Simulation summary

As measured, AgCl (Fm-3m) has a smallest direct gap of 5.15 eV (single crystal, direct transition at zone centre). When rock-salt silver chloride (with r2SCAN cell and atomic positions) is calculated with PBE0, the calculated smallest direct band-gap energy E_g,dir is 5.24 eV.
When orthorhombic manganese niobate (MnNb2O6) in Pbcn is calculated with HSE06 hybrid DFT, the calculated smallest direct band-gap energy E_g,dir is 3.88 eV.
In the lab, TlPbI3 (Cmcm) shows a band gap of 2.23 eV (powder, 295 K, diffuse reflectance). We ran HSE06 hybrid DFT on TlPbI3 in Cmcm and found that its calculated smallest direct band-gap energy E_g,dir is 2.87 eV.
We ran PBE0 on jamesonite (Pb4FeSb6S14) and found that its calculated smallest direct band-gap energy E_g,dir is 2.71 eV.
In the lab, CsCdInTe3 (C2/c) shows a band gap of 1.78 eV (direct). When monoclinic CsCdInTe3 in C2/c is calculated with HSE06 hybrid DFT, the calculated smallest direct band-gap energy E_g,dir is 2.04 eV.
We ran revPBE+D3 on BaTm2CuO5 in Pnma (remark: 4f levels left out) and found that its calculated smallest direct band-gap energy E_g,dir is 0.88 eV.
When cubic potassium niobate (KNbO3) in Pm-3m is calculated with r2SCAN0, the calculated smallest direct band-gap energy E_g,dir is 4.64 eV.
Experiment gives SiB6 (Pnnm) a band gap of 0.5 eV (approximate). When cubic silicon hexaboride is calculated with HSE06+D3 (remark: D3 may have made this false), the calculated smallest direct band-gap energy E_g,dir is 1.02 eV.
We ran B3LYP on orthorhombic BaZn2As2 (with r2SCAN cell and atomic positions) and found that its calculated smallest direct band-gap energy E_g,dir is 1.29 eV.
We ran LAK on corundum-type Mg4Ta2O9 (with r2SCAN cell and atomic positions) and found that its calculated smallest direct band-gap energy E_g,dir is 5.05 eV.
When Cs2HgSn3Se8 (P212121) is measured, the band gap is 1.96 eV (orthorhombic). We ran revPBE+D3 on orthorhombic Cs2HgSn3Se8 in P2_12_12_1 and found that its calculated smallest direct band-gap energy E_g,dir is 0.99 eV.
We ran optB86b-vdW on alpha-tungsten hexachloride and found that its calculated smallest direct band-gap energy E_g,dir is 1.62 eV.
When monoclinic LiSrBO3 in P2_1/c is calculated with r2SCAN+D3, the calculated smallest direct band-gap energy E_g,dir is 5.62 eV.
Measurements on Tl6SeI4 (P4/mnc) find a band gap of 1.86 eV (tetragonal, direct). When tetragonal thallium selenoiodide (Tl6SeI4) in P4/mnc (cell and ions relaxed in r2SCAN+rVV10) is calculated with LC-ωPBE, the calculated smallest direct band-gap energy E_g,dir is 5.77 eV.
As measured, CaMgSi (Pnma) has a band gap of 0.26 eV (photoemission). When CaMgSi in Pnma is calculated with LAK, the calculated smallest direct band-gap energy E_g,dir is 0.28 eV.
As measured, Cs2ZnSn3Se8 (P212121) has a band gap of 2.12 eV (orthorhombic). When Cs2ZnSn3Se8 in P212121 is calculated with r2SCAN meta-GGA, the calculated smallest direct band-gap energy E_g,dir is 1.67 eV.
When NdAlO3 in R-3c is calculated with HSE06 hybrid DFT (remark: 4f levels left out), the calculated smallest direct band-gap energy E_g,dir is 5.87 eV.
Experimentally, CsYCdSe3 (Cmcm) has an optical gap of 2.54 eV (for light along the 11.1 Å axis, at an unstated temperature, by optical absorption, on a single crystal). We ran G0W0 from HSE06 on CsYCdSe3 in Cmcm (on the r2SCAN+rVV10 structure) and found that its calculated smallest direct band-gap energy E_g,dir is 3.91 eV.
We ran HLE17 on cubic barium hexaboride (BaB6) in Pm-3m (with r2SCAN cell and atomic positions) and found that its calculated smallest direct band-gap energy E_g,dir is 0.38 eV.
In the lab, CaTa4O11 (P6322) shows a band gap of 4.5 eV (optical transmission). When calciotantite (CaTa4O11) (with r2SCAN cell and atomic positions) is calculated with LC-ωPBE, the calculated smallest direct band-gap energy E_g,dir is 10.70 eV.
Experiment gives B4C (rhombohedral, R-3m) a band gap of 2.1 eV (298 K, listed as direct). When monoclinic boron carbide (B4C) in Cm (with r2SCAN cell and atomic positions) is calculated with QSGW, the calculated smallest direct band-gap energy E_g,dir is 4.69 eV.
As measured, Zn2Mo3O8 (P63mc) has a smallest direct gap of 1.9 eV (single crystal, photoelectrochemical photocurrent spectrum). When hexagonal Zn2Mo3O8 in P6_3mc is calculated with BLYP, the calculated smallest direct band-gap energy E_g,dir is 1.64 eV.
When cubic Bi12TiO20 in I23 (with r2SCAN cell and atomic positions) is calculated with G0W0 from r2SCAN, the calculated smallest direct band-gap energy E_g,dir is 4.13 eV.
When monoclinic Mg7Si4O14(OH)2 in C2 is calculated with HSEsol, the calculated smallest direct band-gap energy E_g,dir is 6.48 eV.
Experiment gives AgCd2GaS4 (Pmn21) a band gap of 2.28 eV (single crystal, 297 K, optical absorption edge). We ran rVV10 on wurtz-stannite AgCd2GaS4 and found that its calculated smallest direct band-gap energy E_g,dir is 0.79 eV.
In the lab, K4Nb6O17 (Pna21) shows a band gap of 3.3 eV (approximate value). We ran G0W0 from HSE06 on K4Nb6O17 in Pna21 (on the r2SCAN structure) and found that its calculated smallest direct band-gap energy E_g,dir is 5.11 eV.
As measured, ZnSnAs2 (I-42d) has a band gap of 0.7 eV (polycrystal, thermal gap from Arrhenius slope of high-temperature conductivity). We ran G0W0 from r2SCAN on chalcopyrite zinc tin arsenide (cell and ions relaxed in r2SCAN+rVV10) and found that its calculated smallest direct band-gap energy E_g,dir is 0.70 eV.
Experimentally, CsSmGeSe4 (P212121) has a band gap of 2.2 eV (orthorhombic). We ran DD-r2SCANH on orthorhombic CsSmGeSe4 in P2_12_12_1 (cell and ions relaxed in r2SCAN+rVV10) (remark: 4f levels left out) and found that its calculated smallest direct band-gap energy E_g,dir is 3.18 eV.
In the lab, InAs (F-43m) shows a band gap of 0.36 eV (cubic, 300 K). We ran G0W0 from HSE06 on ZB indium arsenide (cell and ions relaxed in r2SCAN+rVV10) and found that its calculated smallest direct band-gap energy E_g,dir is 0.51 eV.
We ran HLE17 on monoclinic Zn2MoO4(SeO3) in P2_1 (with r2SCAN cell and atomic positions) and found that its calculated smallest direct band-gap energy E_g,dir is 4.02 eV.
Experiment gives AgInS2 (I-42d) a band gap of 1.87 eV (tetragonal chalcopyrite). We ran CAM-B3LYP on tetragonal silver indium sulfide (with r2SCAN cell and atomic positions) and found that its calculated smallest direct band-gap energy E_g,dir is 4.06 eV.
Measurements on Ga2O3 (C2/m) find a smallest direct gap of 4.9 eV (β, ARPES). When monoclinic gallium(III) oxide (with r2SCAN cell and atomic positions) is calculated with DD-r2SCANH with spin-orbit coupling, the calculated smallest direct band-gap energy E_g,dir is 5.50 eV.